DFT (r2SCAN) predicts that Hf₂Nb₂C₂SeS (P6̄m2) (superlattice with 1/1 periodicity) has a volume of 14.8 Å³/atom.
DFT (PBEsol) gives CsK2Au3As2 (R-3m) a volume of 28.0 Å³/atom.
rev-vdW-DF2 predicts that VS₂ (P3̄m1) has a volume of 16.7 Å³/atom.
HSE12s predicts that CaCu₂Sn₂ (C2/m) has a volume of 21.6 Å³/atom.
EAM (force field) predicts that ω-Mo (remark: doubtful: it relaxed to a cell whose proportions differ from the given one's by over 8%) has a volume of 16.9 Å³/atom. In the lab, Mo (Im-3m) shows a volume of 15.57 Å³/atom (diffraction).
DFT (PBEsol) predicts that FeCoPt2 (Pmm2) has a volume of 13.2 Å³/atom.
r²SCAN+D3(BJ) gives CuC2N3 (Cmcm) a volume of 12.7 Å³/atom.
DFT (PBEsol) gives Mn₂Rh₂Co₂AlGa (P4̄m2) (superlattice with 1/1 periodicity) a volume of 12.3 Å³/atom.
hybrid DFT (HSE06) gives Ca2Rh2SiGeN2 (P21/m) (2 + 2 superlattice) a volume of 16.1 Å³/atom.
DFT (PBEsol) gives AgGaSeS (Pmm2) (superlattice with 1/1 periodicity) a volume of 22.5 Å³/atom.
PET-OMat-S (machine-learned potential) predicts that zinc-blende AlN has a volume of 10.7 Å³/atom. Measurements on AlN (P63mc) find a volume of 10.43 Å³/atom (diffraction).
PET-OMAD-S (machine-learned potential) predicts that TiVB₂ (C2/m) (superlattice with 2/2 periodicity) has a volume of 9.6 Å³/atom.
PET-MAD-S 1.6 (machine-learned potential) predicts that Sc₂GeS (R3̄m) has a volume of 19.5 Å³/atom.
TM predicts that LaAg₂AlIn (I4mm) (superlattice with 3/3 periodicity) has a volume of 22.5 Å³/atom.
DFT (r2SCAN) predicts that ordered Cd₀.₅Hg₀.₅Te (P3m1) (superlattice with 3/3 periodicity) has a volume of 35.5 Å³/atom.
PET-MAD-S 1.6 (machine-learned potential) gives MgHfZr (P2/m) (1 + 1 superlattice) a volume of 23.1 Å³/atom.
DFT (PBEsol) gives NiPtAuZn (P4/mmm) (superlattice with 1/1 periodicity) a volume of 13.8 Å³/atom.
hybrid DFT (HSE06) gives stannite Cu2CdGeSe4 (I-42m) a volume of 23.4 Å³/atom.
DFT (r2SCAN) gives Sn4SSeTe2 (R-3m) a volume of 28.9 Å³/atom.
DFT (PBEsol) gives LaScPd₂Ga₂ (P3̄m1) a volume of 19.4 Å³/atom.
DFT (r2SCAN) gives LiBS2 (I-42d) a volume of 14.7 Å³/atom.
hybrid DFT (HSE06) gives Hf₂ZrGeN₄O₂ (P4mm) (superlattice with 2/2 periodicity) a volume of 16.2 Å³/atom.
PET-OMat-S (machine-learned potential) gives KGaS2 (C2) a volume of 32.0 Å³/atom.
PET-OMat-S (machine-learned potential) predicts that LiSmSe₂ (R3̄m) has a volume of 24.4 Å³/atom.